Computed values

crystal, space group, case, observed, functional, remark, result
barium hexafluorostannate, "Fm-3m, no. 225", "point defect V_Ba^×, 32-atom cell", -, AM05, -, theoretical widest gap near the Fermi level 5.385 eV; theoretical gap between filled and empty levels 0.000 eV
SrPbSe2, P4/mmm, "Sb substituting for Pb, 1 in 8", -, HSE06, -, theoretical widest gap near the Fermi level 1.218 eV; theoretical gap between filled and empty levels 0.000 eV
CdSn3Zn2O6 (cadmium tin zinc oxide), "Pm, no. 6", "point defect S_O (site 3 of 6), 1 in 12", -, r2SCAN+rVV10, -, theoretical widest gap near the Fermi level 0.444 eV; theoretical gap between filled and empty levels 0.444 eV
CaGa4O7, C2/c, "As substituting for O (site 3 of 4), 1 in 14", -, LDA, -, theoretical widest gap near the Fermi level 0.528 eV; theoretical gap between filled and empty levels 0.528 eV
ordered BeS0.5Se0.5, "I-42d, no. 122", "point defect Br_S, 1 in 8", -, r²SCAN, -, theoretical widest gap near the Fermi level 2.898 eV; theoretical gap between filled and empty levels 0.000 eV
Pt3Se4Te2, -, "point defect V_Te^× (site 2 of 2) in a sheet, 27-atom cell", -, HISS, -, theoretical widest gap near the Fermi level 0.401 eV; theoretical gap between filled and empty levels 0.401 eV
Zn3Al2Se6 (zinc aluminum selenide), "R3, no. 146", "point defect In_Zn, 8.33% In", -, HSE06, -, theoretical widest gap near the Fermi level 1.865 eV; theoretical gap between filled and empty levels 0.305 eV; largest spin moment on one atom 0.236 μB
Ruddlesden-Popper barium orthostannate, "I4/mmm, no. 139", "point defect Mo_Sn, 1 in 5", -, LAK, -, theoretical widest gap near the Fermi level 2.124 eV
Cs3K2AgSb2 (cesium potassium silver antimonide), "R-3m, no. 166", "point defect Cd_Ag, 1 in 4", -, B3LYP, -, theoretical widest gap near the Fermi level 0.927 eV; largest spin moment on one atom 0.040 μB
La3YO6 (lanthanum yttrium oxide), "R-3, no. 148", "point defect P_O (site 1 of 2), 1 in 24", -, DD-r2SCANH, doubtful, theoretical widest gap near the Fermi level 2.659 eV
bismuth indate, "R3c, no. 161", "point defect Ge_Bi, 1 in 8", -, HSE06, doubtful, theoretical widest gap near the Fermi level 2.022 eV
platinum monosulfide, "P42/m, no. 84", "point defect Sb_Pt (site 2 of 3), 1 in 16", "undoped PtS (P42/mmc): optical gap = 1.4 eV (at an unstated temperature, by diffuse reflectance)", HSE06, -, theoretical widest gap near the Fermi level 0.552 eV; theoretical gap between filled and empty levels 0.000 eV
As6Ga7N, "I-4m2, no. 119", -, -, M08-SO, -, theoretical widest gap near the Fermi level 2.512 eV; theoretical gap between filled and empty levels 2.512 eV
Pb5S2SnTe4, "Pm, no. 6", "point defect Sb_Pb (site 3 of 5), 1 in 10", -, r2SCAN-L, -, theoretical widest gap near the Fermi level 0.577 eV; theoretical gap between filled and empty levels 0.000 eV
In4Al3Sb7, Cm, "neutral In vacancy (site 1 of 4), 42-atom cell", -, r²SCAN, "doubtful: the moment doesn't fit the electron count, so bands are partly filled on this k-mesh", theoretical widest gap near the Fermi level 0.205 eV; theoretical gap between filled and empty levels 0.000 eV
double perovskite La2MgO6Pt, -, "point defect Ca_Mg, 1 in 4", -, PBEsol, -, theoretical widest gap near the Fermi level 1.989 eV; theoretical gap between filled and empty levels 1.989 eV